Calculated properties

| formula | space group | case | theory | average volume per atom [Å3/atom] | experiment |
|---|---|---|---|---|---|
| Mg3ZnO4 | Pmm2 | (010) biaxial strain, ε = -0.75% | PET-OMat-S (machine-learned potential) | 11.4 | - |
| Ga3BP4 | R3m | - | GFN1-xTB (tight binding) | 20.0 | - |
| La8Mn4O17 | C2 | - | PBE+U | 14.3 | - |
| cubic MgPb2TeO6 | - | (001) biaxial strain, ε = +0.5% | PBE | 13.2 | unstrained MgPb2TeO6 (Fm-3m): volume = 12.79 Å³/atom (diffraction) |
| TiTaNb2Co8 | R3m | - | r2SCAN | 12.2 | - |
| Ga3AlP4 | Cm | - | PBEsol | 20.2 | - |
| SrBiNO2 | I4/mcm | at 7.5 GPa | PBEsol | 13.9 | - |
| BiAlS3 | R3c | - | PBEsol | 20.9 | - |
| KCo4SbO7 | Cmc21 | - | PBE+U | 12.9 | - |
| HfZrTiN3 | P3m1 | (0001) biaxial strain, ε = -3% | PET-OMAD-S (machine-learned potential) | 10.5 | - |
| LaNbS4 | I-4m2 | - | PBEsol | 27.4 | - |
| AgAl | R-3m | uniaxial [1-100] strain of -1% | EAM (force field) | 16.6 | - |